ErSeF in P4/nmm
functional: GGA-PBEsol
magnetization M: 0.96 μB per atom

ZrVCoSi2 in I-4m2
functional: r2SCAN+rVV10
magnetization M: 0.52 μB per atom

WTi₆O₁₂ in R3̄
functional: vdW-DF-cx
magnetization M: 0.32 μB per atom

AuCuTi in I4mm
functional: r²SCAN
magnetization M: 0.18 μB per atom

PrSeF in P4/nmm, with the lattice vectors of PrSF
functional: GGA-PBEsol
magnetization M: 0.67 μB per atom

PbCo₂Sc in Fm3̄m
functional: r²SCAN
magnetization M: 0.40 μB per atom

Co₂Mo in Immm
functional: r²SCAN
magnetization M: 0.80 μB per atom

SnCoGd₃ in Pm3̄m
functional: GGA-PBEsol
magnetization M: 4.31 μB per atom

ReTiSeTe₃ in P3m1
functional: GGA-PBEsol
remark: doubtful
magnetization M: 0.01 μB per atom

FeWV₂Ta₂ in P4mm
functional: PBEsol+SOC
magnetization M: 0.04 μB per atom

χ-Co₃W, -1% [0001] uniaxial strain
functional: GGA-PBEsol
magnetization M: 0.17 μB per atom

CoW₃ in Pm3̄n
functional: r²SCAN
magnetization M: 0.55 μB per atom

ZnCo in Pm3̄m
functional: optPBE-vdW
remark: doubtful
magnetization M: 0.30 μB per atom

D019 Fe3Sn in P63/mmc, +3.6% shear strain between [11-20] and [0001]
functional: r²SCAN
magnetization M: 2.00 μB per atom
lab value: Fe3Sn (P63/mmc): net moment = 1.7 μB/atom (at 2 K, by SQUID magnetometry, on a single crystal)

CoCu2In2 in P3m1, at 16 GPa
functional: GGA-PBEsol
magnetization M: 0.00 μB per atom

Ti3Ni2Ga in P4/mmm, on the lattice of Sc3Ni2Ga
functional: r²SCAN
magnetization M: 0.55 μB per atom